When Sr2(ClO4)4·5H2O (space group C2) is calculated with r²SCAN+rVV10, the net magnetization is 0.00 μB/atom.
We ran PBE0 on Cs₂LiLuF₆ (space group #225) and found that its net magnetization is 0.00 μB/atom.
When vanadium borate (space group #15) is calculated with DFT (PBE), the net magnetization is 0.13 μB/atom. In the lab, VBO3 (R-3c) shows a saturation moment per atom of 0.362 μB (single crystal, static magnetisation).
We ran DFT (r2SCAN) on YIrSbO (space group #129) and found that its net magnetization is 0.00 μB/atom.
When Ba₃PbN (space group #221) is calculated with DFT (PBE), the net magnetization is 0.09 μB/atom.
We ran DFT (r2SCAN) on Zr₃Al₂ (space group #136) and found that its net magnetization is 0.05 μB/atom.
When NaBi(CO₃)₂ (space group #155) is calculated with hybrid DFT (HSE06), the net magnetization is 0.00 μB/atom.
We ran r²SCAN+rVV10 on K₂CuBr₂Cl₂ (space group #65) and found that its net magnetization is 0.00 μB/atom.